Calculated properties

When ZnCd3Te4 in P-43m is calculated with r2SCAN0, the calculated energy gap is 2.70 eV.

We ran GGA-PBEsol on cubic AgBr4Na3 in Pm-3m and found that its calculated energy gap is 1.13 eV.

Experimentally, AsGa2P (alloy, F-43m) has a band gap of 2.0 eV (300 K). When CuAu-ordered AsGa2P is calculated with PBE0@PBE, the calculated energy gap is 2.48 eV.

In the lab, ZnO (P63mc) at ambient pressure shows a band gap of 3.3 eV (298 K). When zinc monoxide (P = 7.5 GPa) is calculated with GGA-PBEsol, the calculated energy gap is 0.75 eV.

When tetragonal AlGeLiO4 in I-4 is calculated with WC, the calculated energy gap is 3.82 eV.

When trigonal Cs2I3Rb in P-3m1 is calculated with GGA-PBEsol, the calculated energy gap is 3.65 eV.

When tetragonal anhydrous beryllium sulfate in I-4 (+1% (001) biaxial strain) is calculated with HSE06@PBE, the calculated energy gap is 8.99 eV.

We ran LDA (VWN) on tetragonal MoN3Ti2 in I4/mmm and found that its calculated energy gap is 0.00 eV.

As measured, KBr (Fm-3m) has a band gap of 7.4 eV (rock salt, mostly low-temperature values). When rock-salt KBr in Fm-3m is calculated with HSE06@PBE, the calculated energy gap is 5.59 eV.

In experiments on unstrained MgB2 (phase not stated), the band gap is 0 eV (a metal, no gap). When MgB2 in P6/mmm (on the lattice of YB2) is calculated with WC, the calculated energy gap is 0.00 eV.

In the lab, BN (F-43m) shows a band gap of 6.4 eV (zincblende, 300 K). We ran non-SCC DFTB (tight binding) on cubic boron nitride in F-43m and found that its calculated energy gap is 8.97 eV.

We ran GGA-PBE on Sc2AlN3 in P-3m1 and found that its calculated energy gap is 0.39 eV.